{"compound": "monoclinic Cu7FeV8O32", "space_group": "C2/m, no. 12", "method": "HSE06+D3", "volume [Å³ per atom]": 10.5}
{"compound": "trigonal NiAsO3", "space_group": "P-31m, no. 162", "method": "r2SCAN+U", "shear modulus [GPa]": 50, "Young's modulus [GPa]": 130}
{"compound": "Sr7Mn4O15", "space_group": "P21/c", "system": "element: O", "method": "r2SCAN+U", "energy of a vacancy of O in a face [eV]": 3.22}
{"compound": "3R-copper indium oxide", "system": "gap: HSE06, wavelength: 589, thickness: 500", "method": "r2SCAN with independent particles and HSE06's gap, at long wavelengths", "long-wave refractive index by independent particles": 2.07, "long-wave birefringence by independent particles": 0.157}
{"compound": "Hf5Ir3", "space_group": "P63/mcm", "method": "r²SCAN", "shear modulus [GPa]": 38, "Young's modulus [GPa]": 105}
{"compound": "Ag6ZnAl", "space_group": "P-6m2", "method": "r²SCAN", "energy of formation [eV per atom]": -0.02}
{"compound": "orthorhombic LiSr2InGe2", "space_group": "Pnma, no. 62", "method": "r2SCAN+rVV10", "elongation of the equilibrium shape": 1, "flatness of the equilibrium shape": 1.08, "share of the equilibrium shape on its main form of face [%]": 29, "mean surface energy of the equilibrium shape [J/m²]": 0.90, "formation energy of a 5 nm particle [eV per atom]": -0.485, "sphericity of the equilibrium shape": 0.96}
{"compound": "tetragonal Sm2Au2Hg", "space_group": "P4/mbm, no. 127", "method": "r2SCAN+rVV10", "share of the equilibrium shape on {001} [%]": 2}
{"compound": "monoclinic Sc6SbS5", "space_group": "C2/m, no. 12", "method": "r2SCAN+rVV10", "energy of formation [eV per atom]": -1.93}
{"compound": "tetragonal Cu2GaAlTe4", "space_group": "I-4, no. 82", "method": "HSE", "calculated band gap [eV]": 1.59, "expt.": "Cu2GaAlTe4 (alloy, I-42d): band gap = 1.65 eV (film, optical absorption)"}
{"compound": "Mg2Ga2Se3S2", "space_group": "P-3m1", "system": "(0001) surface", "method": "r2SCAN+rVV10", "surface energy [J/m²]": 0.13}
{"compound": "triclinic Sr7CoRh8Te8O48", "space_group": "P1, no. 1", "method": "r²SCAN", "bulk modulus [GPa]": 77}